With r2SCAN+rVV10, we obtain for LaLuAl4 (space group R-3m, #166) a volume of 20.5 Å³ per atom.

With r2SCAN+rVV10, we obtain for HgSb2 (space group P-3m1) a volume of 28.6 Å³ per atom.

Calculations on Hf2Pd2Au (space group I4/mmm, #139) with r2SCAN yield a volume of 17.9 Å³ per atom.

With r2SCAN, we obtain for BaCr2O4 (space group Pmmn, #59) a volume of 13.4 Å³ per atom. Measurements on it find a volume of 13.37 Å³/atom (diffraction).